Computed values

* antiperovskite MgCNi3, +1.6% uniaxial strain along [001]: DFT-PBE crystallographic density Dx 6.277 g/cc, average nearest-neighbor distance 2.068 Å, d_min(Ni–first shell) 1.903 Å, maximum distance from Ni to its first-shell neighbors 1.940 Å, ⟨ε⊥⟩ -0.384 %
* half-Heusler MgCuBi: PBEsol+SOC mean atomic volume 21.3 Å3/atom
* PbO (P4_2/mmc): DFT-PBEsol (remark: doubtful) heat of formation -0.76 eV per atom [measured: PbO (phase not stated): formation enthalpy -53.05 kcal/mol, or -1.15 eV/atom (298 K)]
* Rb2Fe3HfF12 (C2/m): PBE+U unit-cell parameter a 12.98 Å, b 7.519 Å, unit-cell edge length c 7.887 Å, β angle of the conventional unit cell 123.3 °
* β-NaS (P6_3/mmc), +1% biaxial strain in the (0001) plane: PBE+D3(BJ) energy difference ΔE with respect to the unstrained lattice 0.774 meV atom⁻¹, average in-plane stress (σxx + σyy)/2 (tensile > 0) 0.787 GPa
* InGaTe2, ultrathin sheet: HSE03 (remark: doubtful) ionization potential (IP) 5.74 eV
* CdSn2O3 (P4/nmm): DFT (LDA) mean atomic volume 18.0 Å3/atom
* Li2TaNbO6 (R-3), at 3 GPa: DFT-PBE unit-cell parameter a 5.171 Å, unit-cell edge length c 13.78 Å, crystallographic density Dx 5.989 g/cc, average nearest-neighbor distance 1.980 Å, d_min(Li–first shell) 1.978 Å, maximum distance from Li to its first-shell neighbors 1.978 Å
* PbSrHf2O6 (Amm2): DFT-PBE (remark: doubtful) directionally averaged hole effective mass (harmonic mean) 1.529 m_0
* WS2 (P6_3/mmc), +3% uniaxial strain along [11-20], other dimensions held: PBE+D3(BJ) (remark: without LO-TO splitting) ω_max(Γ) 430 1/cm [measured: WS2 (P63/mmc): highest zone-centre phonon 438 cm⁻¹ (at 300 K, by infrared reflectance, on a pressed pellet)]
* HfZr2TiN4 (P4mm): MACE-MPA-0 (machine-learned potential) elastic tensor component C44 105.3 GPa
* In2GaP3 (P3m1): SCAN (remark: doubtful: it includes the strain energy of another functional's geometry) heat of formation -0.35 eV per atom
* GeSSe (P3m1), +1% uniaxial strain along [1-100]: PBE+D3(BJ) ⟨ε⊥⟩ -0.289 %
* Hf2ZrNbO8 (Pmm2): DFT-PBEsol crystallographic density Dx 8.621 g/cc, average nearest-neighbor distance 2.057 Å, unit-cell parameter a 3.556 Å, b 3.556 Å, unit-cell edge length c 10.19 Å, mean bond length between the Nb site and its 4 nearest neighbours 2.039 Å
* beta-La: DFT-PBEsol DOS within ~0.2 eV of EF 1.762 states/eV per atom, average vF 4.677 10⁵ m/s, VRH shear modulus G 16.84 GPa, polycrystalline Young's modulus (Hill) 42.18 GPa, elastic tensor component C11 42.95 GPa, elastic tensor component C12 21.10 GPa [measured: C11 34.5 GPa (fcc, single crystal, 298 K, metastable fcc phase), C12 20.4 GPa (fcc, single crystal, 298 K, metastable fcc phase); La (P63/mmc): Young's modulus 38.4 GPa (low reliability); La (dhcp, P63/mmc): shear modulus 14.9 GPa]
* Pd2Co3 (R-3m), -0.8% biaxial strain in the (001) plane: DFT (LDA) DOS within ~0.2 eV of EF 1.012 states/eV per atom, spin polarization ratio near the Fermi energy -67.06 %, largest local magnetic moment (spin contribution) 1.818 μB